Simulation summary

At the SCAN level, half-Heusler lanthanum platinum bismuthide shows a volume of 27.2 Å³/atom. According to r²SCAN, chalcopyrite zinc silicon diphosphide (I-42d) (-2% uniaxial strain along [110]) has a volume of 18.7 Å³/atom. According to PBE0, CuAlS2 (copper aluminum sulfide) (C2) has a volume of 21.4 Å³/atom. When CuAlS2 (I-42d) is measured, the volume is 18.57 Å³/atom (diffraction). At the r²SCAN level, kesterite-type CZGS (+3% biaxial strain in the (100) plane) shows a volume of 19.0 Å³/atom. At the HSE06 level, K2CuBi (Cmcm) shows a volume of 34.8 Å³/atom. According to r2SCAN-L, NiPdW (Cmcm) has a volume of 13.7 Å³/atom. At the r²SCAN level, AlMgIr2 (P4/mmm) shows a volume of 14.0 Å³/atom. According to MS-PBEl, MgMo2O4 (Fd-3m) has a volume of 11.2 Å³/atom. At the AM05 level, Cs2InCl5 (I4mm) shows a volume of 38.2 Å³/atom. According to PBEsol, Ge3SiO8 (C2/m) has a volume of 9.0 Å³/atom. According to SevenNet-l3i5 (machine-learned potential), CoLaH6 (R-3m) has a volume of 8.3 Å³/atom. At the PBEsol level, D019 yttrium trialuminide (P6_3/mmc) shows a volume of 19.2 Å³/atom. At the r²SCAN level, PtCaGe (Imm2) (at 3 GPa) shows a volume of 19.2 Å³/atom. In experiments on PtCaGe (Pnma) at ambient pressure, the volume is 19.59 Å³/atom (diffraction). According to HSE06, Ba5Ta4O15 (P-3m1) (-1.6% uniaxial strain along [1-100]) has a volume of 14.2 Å³/atom. Experimentally, unstrained Ba5Ta4O15 (P-3m1) has a volume of 14.23 Å³/atom (diffraction). At the PBEsol level, Ga3InBAs5 (Cm) shows a volume of 21.5 Å³/atom. At the PET-MAD-S 1.6 (machine-learned potential) level, ZrLiRbF6 (P312) shows a volume of 17.1 Å³/atom.